{"compound": "Sr2TiSiO6", "space_group": "P2_12_12_1, #19", "method": "r2SCAN", "mass per unit volume [g/cm3]": 4.27, "energy relative to competing phases [meV atom⁻¹]": 47, "E_coh [eV per atom]": 6.31}
{"compound": "Mg3FeInN4", "space_group": "P2_1/c, #14", "method": "r2SCAN", "mass per unit volume [g/cm3]": 4.50, "E_coh [eV per atom]": 4.03}
{"compound": "Th2Co3P2N2", "space_group": "I4mm, #107", "method": "r2SCAN+rVV10", "mass per unit volume [g/cm3]": 9.70, "E_coh [eV per atom]": 6.04, "density of states at the Fermi level [per eV per atom]": 0.427}
{"compound": "Zn3WO6", "space_group": "C2/c", "method": "r2SCAN", "V/N [Å3/atom]": 11}
{"compound": "BaMoO3", "space_group": "P4/mmm, #123", "method": "r2SCAN+U", "net spin moment [Bohr magnetons per atom]": 0.0}
{"compound": "BaLaAgFeO5", "space_group": "P4/nmm, #129", "method": "r2SCAN+U", "K_0 [GPa]": 117}
{"compound": "SrScZrAs3", "space_group": "P2_1/m, #11", "method": "SCAN", "net spin moment [Bohr magnetons per atom]": 0.0}
{"compound": "TaCo3CuAs4", "space_group": "P21/m", "method": "r2SCAN+rVV10", "V/N [Å3/atom]": 14}
{"compound": "BaAlSn3", "space_group": "C2/m, #12", "method": "r2SCAN", "net spin moment [Bohr magnetons per atom]": 0.0}
{"compound": "L12 ScAl3", "space_group": "Pm-3m, #221", "expt.": "formation enthalpy = -174 kJ/mol, or -0.451 eV/atom (L12 ordered cubic, 300 K)", "method": "PBEsol", "formation enthalpy [eV per atom]": -0.5}
{"compound": "NaFeO2", "space_group": "P213", "system": "(201) surface", "method": "r2SCAN", "remark": "perhaps lowered by a distortion", "surface formation energy [J/m2]": 0.9}
{"compound": "FeAlBO4", "space_group": "Pnma, #62", "method": "r2SCAN+U", "net spin moment [Bohr magnetons per atom]": 0.0}
{"compound": "Li2AuSiO4", "space_group": "C2/c, #15", "method": "r2SCAN", "V/N [Å3/atom]": 11}
{"compound": "ilmenite-type NaNbO3", "expt.": "NaNbO3 (Pbcm): bulk modulus = 157.5 GPa (298 K)", "method": "PBEsol", "K_0 [GPa]": 82}
{"compound": "NaNi3Te2O12", "space_group": "P-3", "method": "r2SCAN", "K_0 [GPa]": 93}
{"compound": "GaSnSb (21-30) surface", "space_group": "P6_3/mmc, #194", "method": "r2SCAN+rVV10", "work function Φ [eV]": 4.7}